Simulation summary

Within HSE12, TaCuZn2 intermetallic [P4mm] is found to have a calculated bandgap energy of 0.00 eV.
MgBeSn2P4 (magnesium beryllium tin phosphide) [I-4] was studied in hybrid DFT (HSE06), where its calculated lowest direct bandgap equals 1.958 eV.
Within DFT (r2SCAN), Co4Al3Si (cobalt aluminum silicide) [Im-3m] is found to have a heat of formation of -0.54 eV atom⁻¹.
Within r²SCAN+D3(BJ)-ATM, Fr3Cs3H2F4 [C2/m] is found to have a mean electronic dielectric constant ε_∞ of 2.572 and a n_avg (long-wavelength limit, mean over directions) of 1.604.
In experiments on VPt (P4/mmm), the volume is 14.08 Å³/atom (diffraction). Within OFR2, L10 VPt is found to have a volume of 13.9 A^3/atom.
Within N12, CaZnAsH [R-3m] is found to have a reciprocal of the direction-averaged inverse hole effective mass of 0.284 m_0.
silver(II) sulfate (AgSO4) [P-1] (biaxial ε_∥ = +3%, (010) plane) was studied in DFT (r2SCAN), where its unit cell dimension a equals 4.856 Å, its unit-cell parameter b equals 4.726 Å, its c-axis lattice parameter equals 8.458 Å, its ρ_calc equals 4.001 g/cm3, its nearest-neighbor distance averaged over all atoms equals 1.594 Å and its min. S–1NN distance equals 1.470 Å.
Sc3Ir2Cu [P4/mmm] was studied in LAK, where its volume equals 17.4 A^3/atom.
Ti4AuAg intermetallic [Cmmm] was studied in DFT (r2SCAN), where its D(E) averaged from about 0.2 eV below to about 0.2 eV above E_F equals 0.515 states/eV per atom.
Within DFT (PBEsol), MnAgF6 (manganese silver fluoride) [R-3] is found to have a volume of 12.8 A^3/atom.
When MgZnO2 (alloy, P63mc) is measured, the band gap is 4.5 eV (film). MgZnO2 [I41/amd] (-2.25% biaxial strain in the (001) plane, other dimensions held) was studied in DSH, where its calculated bandgap energy equals 5.15 eV.
Within DFT (PBEsol), Ge3Si7 [I-4m2] is found to have a heat of formation of 0.01 eV atom⁻¹.
Experiment gives TiS2 (C2/m) at ambient pressure a volume of 39.12 Å³/atom (diffraction). titanium disulfide (TiS2) [P4_2/mnm] (pressure: 6 GPa) was studied in HISS, where its volume equals 18.3 A^3/atom.
Within hybrid DFT (HSE06), CaAg5 [P6/mmm] (remark: doubtful: it includes the strain energy of another functional's geometry) is found to have a heat of formation of -0.15 eV atom⁻¹.
In the lab, MgS (rock salt, Fm-3m) shows a static permittivity of 11. zinc-blende magnesium sulfide was studied in DFT (PBEsol), where its static dielectric constant equals 6.7.
Within DFT (PBEsol), zinc silicon nitride (ZnSiN2) [R3m] is found to have a reciprocal of the direction-averaged inverse hole effective mass of 0.580 m_0, a modulus of rigidity (Hill average) of 92.95 GPa, a VRH-averaged elastic modulus E of 239.1 GPa, a single-crystal elastic constant C11 of 336.6 GPa and a single-crystal elastic constant C12 of 123.2 GPa.
Mg2ScCu3 [P4/mmm] was studied in DFT (r2SCAN), where its ρ_calc equals 4.958 g/cm3, its nearest-neighbor distance averaged over all atoms equals 2.733 Å, its unit cell dimension a equals 3.155 Å, its c-axis lattice parameter equals 9.563 Å and its ⟨d⟩ from the Cu site to its 14 NNs equals 2.924 Å.
Y2HfP3 (yttrium hafnium phosphide) [I4/mmm] was studied in DFT (r2SCAN), where its volume equals 20.9 A^3/atom.
Within hybrid DFT (HSE06), Au2ZnSiS4 [Pmn2_1] (biaxial ε_∥ = -2.4%, (001) plane) is found to have a frequency of the lowest Γ-point optical mode (negative values denote imaginary frequencies) of -34.96 cm⁻¹.
Within DFT (r2SCAN), Au3Cu [I4/mmm] (+2.4% biaxial strain in the (100) plane, other dimensions held) is found to have a nearest-neighbor distance averaged over all atoms of 2.859 Å, a min. Au–1NN distance of 2.857 Å and a largest Au–ligand distance in the first coordination shell of 2.928 Å.
When unstrained Cu0.75Ni0.25 (alloy, Fm-3m) is measured, the resistivity is 30.6 μΩ cm (polycrystal, 293 K, annealed, nominal composition). Cu3Ni intermetallic [Pmm2] (using the Cu3Al cell parameters) was studied in DFT (r2SCAN), where its intrinsic resistivity at 300 K equals 4.6 uOhm cm.
Mo2Si (molybdenum silicide) [I4/mcm] was studied in DFT (PBEsol), where its D(E) averaged from about 0.2 eV below to about 0.2 eV above E_F equals 0.772 states/eV per atom, its free-carrier plasma energy averaged over all directions equals 4.908 eV, its Drude plasma frequency for light polarized in the basal plane equals 4.127 eV, its ω_p ∥ c equals 6.180 eV, its bulk resistivity × MFP, directional mean equals 9.110 10⁻¹⁶ Ω m² and its basal-plane resistivity scaling figure of merit (ρ_0λ) equals 12.53 10⁻¹⁶ Ω m².
LaMg6Al2 intermetallic [P4/mmm] was studied in OFR2, where its heat of formation equals -0.16 eV atom⁻¹.
AgInGeSe4 [I-4] (+1% uniaxial strain along [001]) was studied in r²SCAN+D3(BJ), where its calculated lowest direct bandgap equals 1.381 eV.